{"compound": "Ni2GeSi", "space_group": "P21/m", "method": "DFT-PBEsol", "distance from germanium to the closest atom in its first coordination shell [angstrom]": 2.327, "first-shell Ge bond distance (max.) [angstrom]": 2.779}
{"compound": "Ga3PAs2", "space_group": "Cm", "method": "DFT-PBE", "distance from gallium to the closest atom in its first coordination shell [angstrom]": 2.390, "first-shell Ga bond distance (max.) [angstrom]": 2.498}
{"compound": "TiSiC2", "space_group": "P63mc", "method": "MACE-MPA-0 (machine-learned potential)", "bulk modulus B [GPa]": 136}
{"compound": "Ga2AlN3", "space_group": "P3m1", "system": "+4.5% biaxial strain in the (0001) plane, other dimensions held", "method": "DFT-PBEsol", "computed min. direct gap [eV]": 1.609, "experiment": "Ga2AlN3 (alloy, P63mc): band gap 4.09 eV (film, photoluminescence peak)"}
{"compound": "Sr2MgWO6", "space_group": "I4/m", "system": "-3.6% biaxial strain in the (001) plane, other dimensions held", "method": "DFT-PBE", "remark": "without LO-TO splitting", "ω_max(Γ) [1/cm]": 871, "experiment": "unstrained Sr2MgWO6 (I4/m): highest zone-centre phonon 857 cm⁻¹ (powder, Raman)"}
{"compound": "WS3", "space_group": "Pm-3m", "system": "+2.4% biaxial strain in the (111) plane", "method": "PET-OMAD-S (machine-learned potential)", "total energy per atom referenced to zero strain [meV/atom]": 8.380, "⟨σ_∥⟩ (tension positive) [GPa]": 2.280}
{"compound": "Fe₅Co₃", "space_group": "Im-3m, no. 229", "method": "MACE-MPA-0 (machine-learned potential)", "formation energy [eV/atom]": -0.05}
{"compound": "In₃Ga₅N₈", "space_group": "Pm, no. 6", "method": "MACE-MPA-0 (machine-learned potential)", "formation energy [eV/atom]": -0.30}
{"compound": "Cu3Au-type Pd₃Sn", "system": "fixed Pd₃Ga cell", "method": "DFT-PBEsol", "computed band gap E_g [eV]": 0.00}
{"compound": "TiPtS₂Se₂", "space_group": "P3m1, no. 156", "method": "PBE+D3(BJ)", "formation energy [eV/atom]": -0.83}
{"compound": "FeTl2V2O8", "space_group": "P4bm", "method": "DFT-r2SCAN", "magnetization M [μB per atom]": 0.31}
{"compound": "Ag₂Li₄BiSb", "space_group": "P4/nmm, no. 129", "system": "uniaxial strain ε = +1% along [100]", "method": "DFT (LDA)", "electronic density of states near the Fermi level (within about 0.4 eV) [states/eV per atom]": 0.174, "total energy per atom referenced to zero strain [meV/atom]": 0.301, "uniaxial stress (tension positive) [GPa]": 0.779}